Calculations on GaAu2BaGe (I-4m2) (-1.5% biaxial strain in the (110) plane) with PBEsol yield a density of states N(E) averaged over approximately EF ± 0.2 eV of 0.458 states/eV per atom, an energy relative to the unstrained structure of 2.212 meV/atom and an average of the two in-plane principal stresses (tension taken as positive) of -0.988 GPa.

Calculations on Ru2Mo3Cr (R-3m) (+1.2% biaxial strain in the (11-20) plane) with HSE06 (remark: without LO-TO splitting) yield a highest-frequency Γ mode without LO–TO splitting of 387 cm⁻¹.

Calculations on TiP-type ZrAs (P63/mmc) (+3.6% shear strain between [11-20] and [0001]) with rSCAN yield a density of states N(E) averaged over approximately EF ± 0.2 eV of 0.320 states/eV per atom, an energy relative to the unstrained structure of 9.488 meV/atom and a σ_shear of 4.128 GPa.

With PBEsol, we obtain for Cs6Te2SeS (P3) (on the lattice of Fr6Te2SeS) a static εr of 8.7.

With PET-OMat-S (machine-learned potential), we obtain for SnBe2SiP4 (I-4) a G_VRH of 57.77 GPa, a Hill-averaged Young's modulus of 140.2 GPa, a stiffness matrix element C11 of 139.1 GPa, a stiffness matrix element C12 of 51.20 GPa, a stiffness matrix element C13 of 53.75 GPa and a stiffness matrix element C33 of 137.1 GPa.

With r2SCAN, we obtain for GaAu2Mn (Fm-3m) a net spin moment of 1.04 μ_B/atom.

With PBEsol, we obtain for SnIn2MgO6 (R3) (+0.5% uniaxial strain along [1-100]) a lowest ω_opt(Γ) (< 0 if imaginary) of 133.1 cm⁻¹, an orientationally averaged electronic relative permittivity εr,∞ of 4.522 and a zero-frequency electronic refractive index (directional average) of 2.127.

With HSE06, we obtain for SnPt2Rh (P4/mmm) (-2.4% uniaxial strain along [110]) a V/N of 15.5 Å^3/atom.

Calculations on TiGe3Te8 (P2) with PBEsol yield a transverse wave speed cT in a polycrystalline solid of 1.342 km/s and a Debye temperature from elastic constants of 148.0 K.

Calculations on LaTaAsO (P4/nmm) with HSE06 (remark: without LO-TO splitting) yield a highest-frequency Γ mode without LO–TO splitting of 451 cm⁻¹.

Calculations on Al7Ti (P2/m) with PET-OMAD-S (machine-learned potential) (remark: without LO-TO splitting) yield a highest-frequency Γ mode without LO–TO splitting of 343 cm⁻¹.

Calculations on LaFe2Ge2 (I4/mmm) (+1.6% uniaxial strain along [100]) with LDA yield a calculated band gap Eg of 0.00 eV. Measurements on unstrained LaFe2Ge2 (I4/mmm) find a band gap of 0 eV (a metal, no gap).

Calculations on CdPt2Fe (P4/mmm) with r2SCAN (remark: without LO-TO splitting) yield a highest-frequency Γ mode without LO–TO splitting of 234 cm⁻¹.

Calculations on CdZn2Rh6Ba3 (C2/m) with HSE06 yield a density of states N(E) averaged over approximately EF ± 0.4 eV of 0.355 states/eV per atom and a mixing energy relative to BaRh2Zn and BaRh2Cd in the R-3m structure of 7.375 meV/atom.

With r2SCAN, we obtain for GaTaO4 (Cmmm) (+3% uniaxial strain along [010], other dimensions held) a calculated minimum direct band gap of 2.537 eV.

Calculations on Sn5Pb4Si3 (P3m1) with PBEsol yield a stiffness matrix element C33 of 74.78 GPa, a stiffness matrix element C44 of 16.31 GPa, a ν (Hill average) of 0.311, an isotropic aggregate VP of 3.233 km/s, a transverse wave speed cT in a polycrystalline solid of 1.692 km/s and a Debye temperature from elastic constants of 176.4 K.

With PET-OMat-S (machine-learned potential), we obtain for Zn3Se2Te (Pmm2) a V/N of 25.5 Å^3/atom.

Calculations on Al5CuNi2 (Pm) with PBEsol yield a Debye temperature from elastic constants of 460.1 K.

With PBEsol, we obtain for Al2InP3 (Cc) a V/N of 21.9 Å^3/atom.

With MACE-MPA-0 (machine-learned potential), we obtain for GaAlMg3O6 (R3m) an E_form of -2.59 eV per atom.

Calculations on 2H-tungsten ditelluride (P6_3/mmc) with LDA yield a lowest ω_opt(Γ) (< 0 if imaginary) of 25.92 cm⁻¹.

Calculations on NbYN2 (P6_3/mmc) with MS-B86bl yield an E_form of -1.37 eV per atom.

Calculations on α-PbO2-type SnO2 (Pbcn) (+1.8% shear strain between [010] and [100]) with PBEsol (remark: doubtful) yield a static εr of 13.1. Measurements on unstrained SnO2 (P42/mnm) find a static permittivity of 9 (ceramic).

Calculations on ScLiSTe (Cc) with r²SCAN+D3(BJ)-ATM yield a calculated minimum direct band gap of 2.302 eV.